Calculations on W2Se3S in Pnma with r²SCAN yield a volumetric mass density of 8.32 g cm⁻³, an energy above the convex hull of competing phases of 1 meV atom⁻¹ and an E_coh of 5.10 eV/atom.
With r²SCAN, we obtain for Sr2Nd2O5 in R-3m (remark: 4f moments left out) a net spin moment of 0.00 μB per atom.
With r²SCAN+rVV10, we obtain for a (310) slab of Li4CdTe3 in C2221 a surface formation energy of 0.40 J/m².
Calculations on BaAg in Cmcm with r²SCAN+rVV10 yield a net spin moment of 0.00 μB per atom.
Calculations on Ba2SrBeO4 in C2/c with r²SCAN+rVV10 yield a volumetric mass density of 5.52 g cm⁻³, an energy above the convex hull of competing phases of 27 meV atom⁻¹ and an E_coh of 5.65 eV/atom.
Calculations on a (025) slab of YSc4O6 in Cmcm with r²SCAN yield a surface formation energy of 1.15 J/m².
Calculations on Mg4InO4N in I4/m with HSE06 yield a calculated energy gap of 3.84 eV.
With r²SCAN+rVV10, we obtain for SnV2Br6 in P-31c a volumetric mass density of 4.52 g cm⁻³, an energy above the convex hull of competing phases of 57 meV atom⁻¹ and an E_coh of 3.54 eV/atom.
Calculations on ilmenite-type manganese(II) titanate with r²SCAN+U yield a bulk elastic modulus of 176 GPa. When it is measured, the bulk modulus is 170 GPa.
Calculations on Ag2VO2(PO4) (silver vanadium phosphorus oxide) in C2/m with HSE06 yield a calculated minimum direct energy gap of 3.54 eV, a volumetric mass density of 5.17 g cm⁻³ and an energy above the convex hull of competing phases of 2 meV atom⁻¹.
Calculations on Co16Si15P in R3 with r²SCAN yield a heat of formation of -0.46 eV/atom.
With r²SCAN, we obtain for MgCu3 in R3m a bulk elastic modulus of 112 GPa.
With HSE06, we obtain for Cs2HgSiTe4 in P2/c a calculated minimum direct energy gap of 1.77 eV.
With r²SCAN+rVV10, we obtain for RbGaSe3 in C2/m a volumetric mass density of 4.23 g cm⁻³, an energy above the convex hull of competing phases of 59 meV atom⁻¹ and an E_coh of 3.25 eV/atom.
Calculations on Na7O3(OH) in Cmc21 with r²SCAN+rVV10 yield a net spin moment of 0.00 μB per atom.
Calculations on Co2RuO6 in R-3 with r²SCAN+rVV10 (remark: the magnetic order is undecided) yield a net spin moment of 0.00 μB per atom.